First-principles data

Compound & Space group & Method & Remark & Result & expt. \\
\hline
PrRuAl4 & No. 51 & r2SCAN meta-GGA & - & volume 18.9 Å³ per atom & - \\
ordered Cd0.2Zn0.8O(530) slab & No. 36 & r2SCAN meta-GGA & - & surface energy 1.10 J/m² & - \\
Mn2Rh(131) slab & No. 63 & r2SCAN meta-GGA & - & work function 4.58 eV & - \\
BaRuO4 & No. 88 & r2SCAN meta-GGA & without scattering by spins & lattice thermal conductivity along a at 300 K by the Boltzmann equation in r2SCAN 1.54 W/(m K); lattice thermal conductivity along b at 300 K by the Boltzmann equation in r2SCAN 1.54 W/(m K); lattice thermal conductivity along c at 300 K by the Boltzmann equation in r2SCAN 1.29 W/(m K); mean lattice thermal conductivity with one isotope of each element at 300 K by the Boltzmann equation in r2SCAN 1.46 W/(m K); lattice thermal conductivity in its best direction at 300 K by the Boltzmann equation in r2SCAN 1.54 W/(m K) & - \\
Rb2PbO3 & No. 36 & r2SCANh & - & magnetic moment 0.00 μB per atom & - \\
BaOsSi & No. 129 & r2SCAN meta-GGA & the magnetic order is undecided & magnetic moment 0.01 μB per atom & - \\
AgCuZnSiSe4 & No. 82 & derived from AMSET without the carriers' screening of phonons (r2SCAN's bands fitted to HSE06's, with spin-orbit coupling), and from the phonons' Boltzmann equation (r2SCAN) & - & peak figure of merit with holes at 300 K for the calculated lattice 0.131 & - \\
Mn3Pd7(201) slab & No. 12 & r2SCAN+rVV10 & - & surface energy 2.06 J/m² & - \\
rhombohedral aluminum carbide & - & r2SCAN+rVV10 & - & volume 11.4 Å³ per atom & volume 11.42 Å³/atom (diffraction) \\
Ag2AsS2 & No. 7 & a photodiode's simulation (drift-diffusion, with HSE06's gap and AMSET on r2SCAN's bands) & - & photodiode bandwidth 2.59 GHz; bandwidth-efficiency product 1.72 GHz; saturation current density 854.3 A/cm² & - \\
K4U5O15(TeO3)2 & No. 2 & AMSET without the carriers' screening of phonons (r2SCAN's bands fitted to HSE06's, with spin-orbit coupling) & - & share of polar phonons in the pure crystal's scattering of electrons at 900 K 98 %; ratio of the best axis's peak power factor with electrons at 900 K by AMSET to the worst axis's at that doping 40.9; peak power factor with electrons at 900 K by AMSET along the best axis 0.2 μW/(cm K²); conductivity with 10¹⁹ electrons per cm³ at 900 K by AMSET 0.00 S/cm; mobility with 10¹⁹ electrons per cm³ at 900 K by AMSET 0.0 cm²/(V s) & - \\
SNAS (Sr3Al3NbSi2O14) & - & HSE06 hybrid DFT & - & theoretical least direct gap 5.76 eV; theoretical band gap with spin-orbit coupling 5.72 eV; density 4.05 g/cm³; energy above competing phases -4 meV/atom & - \\